DFT results

CsTa3O6(SeO3)2 (space group P-3m1); HSEsol; calculated band gap: 4.2 eV
Ba2YGaTe5 (space group Cmc21), on the r2SCAN+rVV10 structure; G₀W₀@PBE; calculated band gap: 1.2 eV [expt.: band gap 1.08 eV (powder, diffuse reflectance)]
BeSO4 (space group I-4); optB86b-vdW; calculated band gap: 7.0 eV
CsYHgSe3 (space group Cmcm), on the r2SCAN+rVV10 structure; mBJ; calculated band gap: 2.3 eV [expt.: band gap 2.54 eV (single crystal, (001) face, single-crystal optical absorption)]
chalcostibite copper antimony disulfide, on the r2SCAN+rVV10 structure; DD-r²SCANH with spin-orbit coupling; calculated band gap: 1.4 eV [expt.: band gap 1.5 eV (approximate)]
Cs2ZnSn3Se8 (space group P212121); r²SCAN; calculated band gap: 1.6 eV [expt.: band gap 2.12 eV (orthorhombic)]
MgB4 (magnesium tetraboride) (space group Pnma); r²SCAN+D4; calculated band gap: 0.5 eV
wurtz-stannite Cu2CdSiS4, on the r2SCAN structure; LC-ωPBE; calculated band gap: 7.3 eV [expt.: band gap 2.45 eV (orthorhombic)]
K3NaSn3Se8 (space group P4/nbm); HSE; calculated band gap: 2.5 eV [expt.: K3NaSn3Se8 (tetragonal): band gap 2.2 eV]
CuV2S4 (space group Fd-3m); HSE06+D3; calculated band gap: 0.0 eV [expt.: band gap 0 eV (spinel, a metal, no gap)]
NaH3Se2O6 (sodium trihydrogen selenite) (space group P21/c), on the r2SCAN structure; an optimally tuned hybrid with spin-orbit coupling; calculated band gap: 7.3 eV [expt.: optical gap 4.9 eV (single crystal, 298 K, approximate value, optical absorption edge)]
TiOBr (titanium oxybromide) (space group Pmmn), on the r2SCAN+U+rVV10 structure; HSE; calculated band gap: 2.2 eV [expt.: band gap 2.0 eV (single crystal, transmittance edge)]
chalcopyrite cadmium silicon phosphide, on the r2SCAN structure; LC-ωPBE; calculated band gap: 6.3 eV [expt.: band gap 2.2 eV (chalcopyrite, 298 K)]
Ba2GdInTe5 (space group Cmc21); HSE06+D3; calculated band gap: 1.3 eV
alpha-magnesium orthosilicate; revPBE+D3; calculated band gap: 5.0 eV [expt.: band gap 8.8 eV (forsterite, 298 K, approximate value)]
WOCl4 (tungsten oxytetrachloride) (space group I4); PBE0; calculated band gap: 3.8 eV
wolframite-type magnesium molybdate (space group P2/c); PBE0; calculated band gap: 4.8 eV [expt.: MgMoO4 (C2/m): band gap 4.97 eV (single crystal, optical absorption edge)]
Ag4V2O7 (space group Pbca); HSE06+D3; calculated band gap: 2.8 eV
K3SmGa3B12S12I (space group P6322); revTPSS (remark: 4f levels left out); calculated band gap: 2.6 eV [expt.: optical gap 2.35 eV (diffuse reflectance)]
sulvanite Cu3NbSe4 (space group P-43m); r²SCAN0; calculated band gap: 3.1 eV [expt.: band gap 2.14 eV (powder, optical absorption)]
Ba2Cu3O4Cl2 (space group I4/mmm); HSE06+D3; calculated band gap: 2.2 eV
Mg3Sb2 (space group P-3m1), on the r2SCAN+rVV10 structure; QSGW with the vertex; calculated band gap: 1.0 eV [expt.: band gap 0.82 eV (0 K)]
Na2SiO3 (sodium metasilicate) (space group Cmc21); HSEsol; calculated band gap: 5.7 eV
Ta2NiS5 (tantalum nickel sulfide) (space group Cmcm); GGA-PBE; calculated band gap: 0.0 eV [expt.: band gap 0.3 eV (single crystal, 15 K, electronic Raman scattering)]